Computed values

* VNbO4 in Cmmm, on the lattice of TaNbO4: PBEsol+U density of states within about 0.2 eV of the Fermi level 0.312 states/eV per atom, spin polarisation near the Fermi level 72.13 %, largest spin moment on one atom 1.764 μB
* MgBeZn$_2$S$_4$ in #160: PET-MAD-S 1.6 (machine-learned potential) bulk modulus 72 GPa
* hexagonal La2O3 in P-3m1, -1.5% biaxial strain in the (0001) plane: DFT (PBEsol) lattice constant a 3.846 Å, lattice constant c 6.152 Å, density 6.864 g/cm³, mean distance to the nearest neighbour 2.396 Å, shortest distance from O to its first shell of neighbours 2.323 Å, longest distance from O to its first shell of neighbours 2.687 Å [experimental value: unstrained La2O3 (D5_2 type, P-3m1): a = 3.94, c = 6.14 Å; unstrained La2O3 (P-3m1): density 6.51 g/cm³ (approximate)]
* Li$_2$Ag$_4$ZnPb in #166: PET-OMat-S (machine-learned potential) elastic constant C44 12.19 GPa
* rock salt VN in #225: MACE-MPA-0 (machine-learned potential) formation energy -1.04 eV/atom [experimental value: formation enthalpy -217.2 kJ/mol (298 K)]
* NbSiCSn in #25: PET-OMat-S (machine-learned potential) volume 17.3 Å³/atom
* Zr$_2$CN in #123: DFT (PBE) density of states within about 0.2 eV of the Fermi level 0.250 states/eV per atom, mean Fermi velocity 8.047 10⁵ m/s
* Nb$_2$SnMoS$_8$, ultrathin sheet: revPBE density of states within about 0.2 eV of the Fermi level 0.386 states/eV per atom
* AuTe2I in Pmma, +1.5% shear strain between [010] and [100]: DFT (PBEsol) (remark: doubtful) density of states within about 0.2 eV of the Fermi level 0.115 states/eV per atom
* FePd in Pm-3m: EAM (force field) (remark: not the ground state) bulk modulus 170 GPa
* FePtPdNi in #47: DFT (PBE) volume 13.6 Å³/atom
* SbO$_2$Br in #123: DFT (PBE) (remark: doubtful) density of states within about 0.2 eV of the Fermi level 0.386 states/eV per atom
* Co$_2$PtNi in #65: DFT (PBEsol) longest distance from Ni to its first shell of neighbours 2.581 Å
* K$_2$PdBr$_4$ in #123, at the lattice parameters of K$_2$PdCl$_4$: DFT (PBEsol) lowest optical phonon at the zone centre (negative if imaginary) 66.80 cm⁻¹
* GaSe in C2/m: optB88-vdW volume 26.2 Å³/atom [experimental value: GaSe (P63/mmc): volume 24.13 Å³/atom (diffraction)]
* Mg$_4$TiSnO$_8$ in #216: DFT (r2SCAN) electron effective mass 0.38 m_e